Simulation summary

Zr4Nb4Al3Ga (Amm2) by HSE => calculated band gap 0.00 eV
monoclinic MgGa2S2Te2 (C2) by GGA-PBEsol => static k value 10.8
RbCdYBr6 (P312) by DD-RSH-CAM => calculated Eg^dir 6.455 eV
Pd8NiPt (Cmmm) by PET-OMat-S (machine-learned potential) => bulk modulus 167 GPa
tetragonal Hf2RhAu3 (P4mm) by HSE => calculated band gap 0.00 eV
RuNiGaAl (Pmmm) by r²SCAN => intrinsic resistivity at 300 K 5.7 μΩ-cm
cubic NbNiSn (F-43m) by HSE => stiffness matrix element C44 71.57 GPa, Poisson's ratio (Voigt–Reuss–Hill average) 0.302, polycrystalline longitudinal elastic wave velocity vl 5.491 km s⁻¹, S-wave velocity of the polycrystalline material 2.922 km s⁻¹, Debye temperature ΘD from the average sound velocity 374.2 K
monoclinic In2O3 (C2/m) by r²SCAN => V/N 12.2 Å^3/atom [measured: In2O3 (R-3c): volume = 12.61 Å³/atom (diffraction)]
TaPt3Zn2 (P4/mmm), on the lattice of VPt3Zn2 by r²SCAN-L => mean density of states in a window of roughly ±0.2 eV centred on EF 0.331 states/eV per atom
hexagonal Ta2Ti3C2N3 (P-6m2) by PBEsol+SOC => mean density of states in a window of roughly ±0.2 eV centred on EF 0.753 states/eV per atom, maximum atom-resolved spin moment 0.242 Bohr magnetons, largest absolute orbital contribution to an atom's magnetic moment 0.006 Bohr magnetons
RbAgZnSe2 (Cmme) by rSCAN => calculated band gap 1.97 eV
LiScSe2 (R-3m) by PET-OMAD-S (machine-learned potential) => V/N 19.9 Å^3/atom
orthorhombic CdHgZn3Se5 (Imm2) by GGA-PBEsol => frequency of the lowest Γ-point optical mode (negative values denote imaginary frequencies) 26.06 cm^-1, isotropic average of the lattice thermal conductivity tensor at 300 K 2.437 W m⁻¹ K⁻¹, lattice thermal conductivity (κxx + κyy + κzz)/3 at 300 K with one isotope per element 2.474 W m⁻¹ K⁻¹
hexagonal CsYS2 (P63/mmc) by r²SCAN => frequency of the lowest Γ-point optical mode (negative values denote imaginary frequencies) 44.67 cm^-1
tetragonal Na2Ca2SbBi (P4mm) by SevenNet-0 (machine-learned potential) => formation energy -0.62 eV atom⁻¹
rhombohedral CdZn4S4Te (R3m) by r²SCAN => electron effective mass m* 0.17 m_0
Sr5Al (R32) by MS-B86bl => calculated band gap 0.00 eV
monoclinic InGaAl2Sb3As (Cm) by GGA-PBEsol => empirically estimated Vickers hardness 4.395 GPa, polycrystalline longitudinal elastic wave velocity vl 4.340 km s⁻¹, S-wave velocity of the polycrystalline material 2.432 km s⁻¹, Debye temperature ΘD from the average sound velocity 263.4 K
orthorhombic TaWMo2N4 (Pmm2) by GGA-PBEsol => bulk modulus 377 GPa
orthorhombic Ta2VSi2Ge (Cmmm) by r²SCAN+rVV10 => formation energy -0.19 eV atom⁻¹
monoclinic La6As2SbBi2P (C2/m) by MACE-MPA-0 (machine-learned potential) => formation energy -1.33 eV atom⁻¹
L12 CrPd3 (Pm-3m) by optB86b-vdW => net magnetization 0.00 μB/atom
tetragonal LaCo2B2 (I4/mmm) by GGA-PBEsol => frequency of the lowest Γ-point optical mode (negative values denote imaginary frequencies) 126.3 cm^-1, phonon contribution to the basal-plane electrical resistivity at 300 K 24.92 μΩ-cm, c-axis resistivity due to electron-phonon scattering at 300 K 15.23 μΩ-cm, λep 0.322, conduction-electron mean free path at 300 K 7.257 nm [measured: resistivity = 70 μΩ cm (polycrystal, 300 K, DC four-probe)]
hexagonal MoVTe4 (P-6m2) by r²SCAN => maximum atom-resolved spin moment 1.217 Bohr magnetons